{"compound": "ordered Cd₀.₂₅Mg₀.₇₅O", "space_group": "Amm2", "method": "LDA", "atomic volume [A^3/atom]": 13.3}
{"compound": "Ta", "space_group": "Im-3m", "method": "PBE", "atomic volume [A^3/atom]": 18.3, "experiment": "volume = 18.01 Å³/atom (diffraction)"}
{"compound": "dhcp Co", "space_group": "P63/mmc", "method": "PBEsol", "atomic volume [A^3/atom]": 10.3, "experiment": "Co (Fm-3m): volume = 11.17 Å³/atom (diffraction)"}
{"compound": "Li3Bi", "space_group": "P63/mmc", "method": "PBEsol", "atomic volume [A^3/atom]": 20.8}